DFT results

[DFT-r2SCAN] BaTh5N6 in C2/m: formation energy = -1.58 eV/atom
[DFT-r2SCAN] Ru2ThP2 (1 0 1) surface in Pnma, no. 62 (remark: may be polar): surface energy = 1.57 J/m2
[DFT-HSE06] Ti2La2O7 in P2_1, no. 4: theoretical band gap = 4.48 eV [measured: band gap 4.05 eV (layered perovskite, powder, UV-Vis diffuse reflectance)]
[DFT-r2SCAN] Al4Pd3Ge (0001) surface in R3m, no. 160: surface energy = 1.22 J/m2
[r2SCAN+rVV10] La5RhTe4 in C2/m: elongation of the equilibrium shape = 1.05, flatness of the equilibrium shape = 1.14, share of the equilibrium shape on its main form of face = 61 %, mean surface energy of the equilibrium shape = 0.60 J/m², formation energy of a 5 nm particle = -1.426 eV per atom
[r2SCAN+U+rVV10] Co2O3 in I-4m2, no. 119: density = 4.78 g/cm³, energy above competing phases = 318 meV/atom [measured: Co2O3 (hexagonal): density 5.18 g/cm³]
[r2SCAN+U] V2Mg3O8 in Cmce, no. 64: shear modulus = 71 GPa, Young's modulus = 178 GPa
[an optimally tuned hybrid with spin-orbit coupling] Li29MgZnO(CN2)15(NH2) in Cm, no. 8: theoretical band gap = 6.76 eV
[r2SCAN+U] fluorite-type CoF2: density = 5.21 g/cm³, energy above competing phases = 36 meV/atom [measured: CoF2 (tetragonal, P42/mnm): density 4.46 g/cm³]
[DFT-PBEsol] AlGa2Ni3 in Cmmm, no. 65: volume = 11.8 Å³/atom
[DFT-r2SCAN] Y6Ge4SiTe in Cmcm, no. 63: shear modulus = 51 GPa, Young's modulus = 125 GPa
[DFT-r2SCAN] Rh3Ni6Sb7Te5 in P31m, no. 157: density = 8.32 g/cm³, energy above competing phases = 66 meV/atom, cohesive energy = 3.79 eV/atom, states at Fermi level = 0.53 per eV per atom
[r2SCAN+rVV10] Ga5As3S3 in Pna21: theoretical band gap = 1.89 eV
[DFT-PBEsol] WScBaKO6 (1 1 0) surface in F-43m, no. 216: surface energy = 1.13 J/m2
[DFT-r2SCAN] alpha-quartz-type GaAsO4 in P3_121, no. 152: electronic permittivity by r2SCAN = 2.91
[r2SCAN+rVV10] CsHfReN4 in P-3: theoretical band gap = 2.19 eV